Computed values

We ran DFT (PBE) on body-centered cubic titanium (at 2 GPa) and found that its mean atomic volume is 16.8 Å3/atom. As measured, Ti (Im-3m) at ambient pressure has a volume of 17.68 Å³/atom (298 K, diffraction).
When MgSnZn2O4 (P-42m) (at 8 GPa) is calculated with DFT (PBE), the mean atomic volume is 13.1 Å3/atom.
When TaVCo6 (P-6m2) (at 8 GPa) is calculated with SevenNet-l3i5 (machine-learned potential), the mean atomic volume is 11.2 Å3/atom.
When KHg2 (Imma) is calculated with PET-MAD-S 1.6 (machine-learned potential), the mean atomic volume is 31.7 Å3/atom. Measurements on it find a volume of 30.55 Å³/atom (diffraction).